Formula, Space group, Case, Method, Remark, Result, measured
SnGeS3Se, P3m1, 1 + 1 superlattice, PBE+D3(BJ), -, crystallographic density Dx 4.685 g cm⁻³; mean nearest-neighbor separation 2.534 Å; lattice constant a 3.581 Å; c 11.70 Å; avg. distance from Sn to its 6 NNs 2.615 Å; avg. distance from Ge to its 6 NNs 2.471 Å, -
CoNiTa4, P4/nmm, "(2,2) superlattice", DFT-PBEsol, -, volume per atom 17 Å³/atom, -
WSeTe, -, "sheet, two layers, turned 180°, Te over W", rev-vdW-DF2, doubtful, electron affinity 4.7 eV, -
kesterite copper zinc tin selenide, I-4, -, DFT-PBEsol, -, volume per atom 23 Å³/atom, Cu2ZnSnSe4 (I-42m): volume 22.93 Å³/atom (diffraction)